{"formula": "NaSrMn2F7 (sodium strontium manganese fluoride)", "sg": "Imma, no. 74", "xc": "PBE+U", "magnetic moment [μB per atom]": 0.00}
{"formula": "Au2ClBr", "sg": "I41md", "xc": "GGA-PBE", "electron effective mass [electron masses]": 1.04}
{"formula": "O4SiTi", "sg": "F-43m, no. 216", "xc": "RPBE", "remark": "doubtful", "electron effective mass [electron masses]": 3.76}
{"formula": "Sc3GaO6 (scandium gallium oxide)", "sg": "R3, no. 146", "case": "(11-20) plane strained biaxially by -3%", "xc": "r²SCAN", "volume [Å³ per atom]": 10.9}
{"formula": "HfGeO4", "sg": "P-4m2", "case": "on the lattice of HfTiO4", "xc": "SevenNet-l3i5 (machine-learned potential)", "remark": "without LO-TO splitting", "highest zone-center phonon [cm⁻¹]": 711}
{"formula": "B3N8Sc2Y3", "sg": "Pm, no. 6", "xc": "GGA-PBEsol", "remark": "doubtful", "hole mass (harmonic mean over directions) [m_e]": 1.258}
{"formula": "Se", "sg": "Pmma, no. 51", "case": "(100) plane strained biaxially by +2.4%", "xc": "GGA-PBEsol", "lattice constant a [Å]": 7.675, "lattice constant b [Å]": 2.842, "lattice constant c [Å]": 4.077, "density [g/cm³]": 5.899, "mean distance to the nearest neighbour [Å]": 2.663, "shortest distance from Se to its first shell of neighbours [Å]": 2.663, "experimental value": "unstrained Se (metallic, P3121): density 4.79 g/cm³ (298 K)"}
{"formula": "wurtzite Si0.5Ge0.5", "case": "(0001) plane strained biaxially by +2.4%", "xc": "MACE-MPA-0 (machine-learned potential)", "energy relative to the unstrained cell [meV/atom]": 13.01, "mean in-plane stress, positive in tension [GPa]": 3.779}
{"formula": "Al3In3N5P", "sg": "P3m1, no. 156", "xc": "PET-OMat-S (machine-learned potential)", "elastic constant C44 [GPa]": 51.58}
{"formula": "zinc-blende Sn0.5Si0.5", "case": "(111) plane strained biaxially by -1.5%", "xc": "GGA-PBEsol", "lattice constant a [Å]": 5.951, "density [g/cm³]": 4.628, "mean distance to the nearest neighbour [Å]": 2.572, "shortest distance from Sn to its first shell of neighbours [Å]": 2.572, "longest distance from Sn to its first shell of neighbours [Å]": 2.592, "strain normal to the (111) plane [%]": 0.736}
{"formula": "TaSi3C2Ge2", "sg": "Pm", "xc": "PET-OMat-S (machine-learned potential)", "volume [Å³ per atom]": 14.6}
{"formula": "In2O5P", "sg": "P-1, no. 2", "case": "(001) plane strained biaxially by -0.5%", "xc": "GGA-PBEsol", "electron effective mass [electron masses]": 0.61}
{"formula": "PbSnO2Te", "sg": "I4mm", "xc": "GGA-PBEsol", "density of states within about 0.2 eV of the Fermi level [states/eV per atom]": 0.303}
{"formula": "TiC (titanium carbide)", "sg": "P6_3/mmc, no. 194", "xc": "GGA-PBEsol", "volume [Å³ per atom]": 11.8, "experimental value": "TiC (Fm-3m): volume 10.13 Å³/atom (diffraction)"}
{"formula": "InSbSeTe2", "case": "sheet, same cell size and shape as BiSbSeTe2", "xc": "GGA-PBE", "remark": "doubtful", "electron affinity [eV]": 4.88}
{"formula": "bcc Fe", "sg": "Im-3m", "xc": "GGA-PBEsol", "density of states within about 0.2 eV of the Fermi level [states/eV per atom]": 0.948, "mean Fermi velocity [10⁵ m/s]": 4.158, "spin polarisation near the Fermi level [%]": 44.70, "shear modulus (Hill average) [GPa]": 103.1, "Young's modulus (Hill average) [GPa]": 268.1, "elastic constant C11 [GPa]": 326.5, "experimental value": "shear modulus 81.6 GPa (293 K, soft), Young's modulus 211.9 GPa (single crystal, resonant ultrasound at room temperature), C11 237 GPa (α, bcc, single crystal, 298 K)"}
{"formula": "calcite-type AlBO3", "sg": "R-3c", "xc": "vdW-DF-C09", "volume [Å³ per atom]": 8.0, "experimental value": "volume 7.91 Å³/atom (diffraction)"}
{"formula": "ClTeY", "sg": "P6_3mc, no. 186", "case": "same cell size and shape as BiTeCl", "xc": "PW91", "calculated band gap [eV]": 1.57}
{"formula": "IrCo7 intermetallic", "sg": "P-6m2, no. 187", "xc": "GGA-PBEsol", "lattice constant a [Å]": 2.530, "lattice constant c [Å]": 15.97, "density [g/cm³]": 11.34, "mean distance to the nearest neighbour [Å]": 2.442, "shortest distance from Ir to its first shell of neighbours [Å]": 2.530, "longest distance from Ir to its first shell of neighbours [Å]": 2.593}
{"formula": "Ba2TiSnO6", "sg": "P4/mmm", "case": "-0.5% biaxial strain in the (001) plane", "xc": "GGA-PBEsol", "volume [Å³ per atom]": 13.3}
{"formula": "O6RbTe2", "sg": "Fd-3m, no. 227", "xc": "r²SCAN", "formation energy [eV per atom]": -1.26}
{"formula": "ordered CoNiGe0.5Si1.5", "sg": "Pm, no. 6", "case": "(100) plane strained biaxially by -4.5%", "xc": "GGA-PBE", "density of states within about 0.2 eV of the Fermi level [states/eV per atom]": 0.395}
{"formula": "SbScSe2Te", "sg": "R3m, no. 160", "xc": "LDA", "formation energy [eV per atom]": -0.86}
{"formula": "CNTi2", "sg": "Cmmm, no. 65", "case": "strained +1.2% in shear between [001] and [100]", "xc": "MACE-MPA-0 (machine-learned potential)", "energy relative to the unstrained cell [meV/atom]": 0.914, "shear stress [GPa]": 2.480}
{"formula": "Ga3Al4P7", "sg": "R3m", "case": "R3m order with 43% unlike pairs", "xc": "LDA", "remark": "doubtful: it includes the strain energy of another functional's geometry", "formation energy [eV per atom]": -0.52}
{"formula": "C3Ge3Si5Sn", "sg": "P3m1, no. 156", "xc": "r2SCAN+rVV10", "calculated band gap [eV]": 0.00}
{"formula": "Bi2Os2O7", "sg": "Fd-3m", "case": "+1.5% biaxial strain in the (001) plane, other dimensions held", "xc": "GGA-PBEsol", "energy relative to the unstrained cell [meV/atom]": 7.035, "mean in-plane stress, positive in tension [GPa]": 6.295}
{"formula": "NiCl2", "case": "sheet, +1.2% biaxial strain in its plane", "xc": "r²SCAN", "magnetic moment [μB per atom]": 0.67}
{"formula": "Chevrel-phase Mo6S8Sn", "case": "(10-10) plane strained biaxially by +0.8%", "xc": "GGA-PBEsol", "remark": "doubtful", "density of states within about 0.4 eV of the Fermi level [states/eV per atom]": 0.469}
{"formula": "CHf2N2Zr", "sg": "I4mm, no. 107", "xc": "MACE-MPA-0 (machine-learned potential)", "lowest optical phonon at the zone centre (negative if imaginary) [cm⁻¹]": 114.6}
{"formula": "BiCl3 (bismuth chloride)", "sg": "P-31m, no. 162", "xc": "PBE+D3", "volume [Å³ per atom]": 32.0, "experimental value": "BiCl3 (Pna21): volume 27.58 Å³/atom (diffraction)"}
{"formula": "Bi2Ge2S5", "sg": "Cm, no. 8", "xc": "GGA-PBEsol", "volume [Å³ per atom]": 24.0}